DFT results

[r2SCAN] GaAl6P7 [R3m]: volume = 20.4 Å³ per atom
[r2SCAN] As2 Cs1 H1 Mo1 O9 [No. 14]: volume = 16.5 Å³ per atom
[r2SCAN] UPtSn [F-43m]: volume = 24.7 Å³ per atom; vs lab value: volume 24.14 Å³/atom (diffraction)
[HSE06] β-TaNO: volume = 10.6 Å³ per atom; vs lab value: volume 10.76 Å³/atom (diffraction)
[PBEsol] K1 Sb1 Se1 Te1 [No. 160]: volume = 31.5 Å³ per atom
[rev-vdW-DF2] Au1 S1 [No. 194]: volume = 18.9 Å³ per atom
[HSE06] Ca1 Ge1 O7 Si1 Zr1 [No. 1], (001) biaxial strain, ε = -1.6%: volume = 12.7 Å³ per atom
[MACE-MPA-0 (machine-learned potential)] Pd3 Se4 Tl2 [No. 69] (remark: doubtful: it relaxed to a cell whose proportions differ from the given one's by over 8%): volume = 26.5 Å³ per atom
[HSE06] Ag3 Cd1 In4 La4 Mg4 [No. 215]: volume = 25.4 Å³ per atom
[r²SCAN+D3(BJ)] Hf1 S2 Se2 Sn1 [No. 164]: volume = 24.1 Å³ per atom
[PBEsol] Rb1 S2 Yb1 [No. 194]: volume = 25.4 Å³ per atom; vs lab value: Rb1 S2 Yb1 (R-3m): volume 26.11 Å³/atom (293 K, diffraction)
[r2SCAN] TiFe2In [P4/mmm] (remark: doubtful: it relaxed to a cell whose proportions differ from the given one's by over 8%): volume = 15.2 Å³ per atom
[PET-OMat-S (machine-learned potential)] Ag1 Mg1 Te4 Zn2 [No. 40]: volume = 31.4 Å³ per atom
[PBEsol] NaGaCl3Br [Cm], -2.4% uniaxial strain along [010]: volume = 29.0 Å³ per atom
[r2SCAN] Rb1 S2 Sc1 [No. 194]: volume = 24.4 Å³ per atom; vs lab value: Rb1 S2 Sc1 (R-3m): volume 23.98 Å³/atom (293 K, diffraction)
[rev-vdW-DF2] Cl3 Co1 Li1 [No. 36], nonmagnetic calculation: volume = 20.4 Å³ per atom
[MACE-MPA-0 (machine-learned potential)] stannite Cu2MnSnS4 [I-42m], -1% uniaxial strain along [001]: volume = 20.6 Å³ per atom
[rVV10] C20H14N4 [No. 2], under 6 GPa: volume = 7.8 Å³ per atom; vs lab value: C20H14N4 (P-1) at ambient pressure: volume 10.10 Å³/atom (150 K, diffraction)
[r2SCAN] Be2 Hg3 S5 [No. 160], ε_[0001] = -1%, uniaxial: volume = 21.0 Å³ per atom
[LDA] Ga1 Li2 Rh1 [No. 216]: volume = 12.5 Å³ per atom; vs lab value: volume 13.72 Å³/atom (diffraction)
[r2SCAN] Cr3Si [Pm-3n], +3% biaxial strain in the (001) plane: volume = 11.7 Å³ per atom; vs lab value: unstrained Cr3Si (Pm-3n): volume 11.81 Å³/atom (diffraction)
[SG4] ordered Ba0.5Sr0.5Al2S4 [No. 21]: volume = 23.7 Å³ per atom
[r2SCAN] Ag1 Au1 B2 S4 [No. 82]: volume = 16.0 Å³ per atom
[r2SCAN] Ta1 Zn7 [No. 225], ε_[111] = +1.5%, uniaxial: volume = 14.9 Å³ per atom